First-principles data

Q: What does PBEsol give for zinc-blende GaP?
A: The volume is 20 Å³/atom.
Experiment gives GaP (F-43m) a volume of 20.24 Å³/atom (diffraction).

Task: estimate the MACE-MPA-0+D3(BJ) (machine-learned potential) result for orthorhombic ZnScGaO$_4$ (space group Imma, #74).
Answer: volume 11 Å³/atom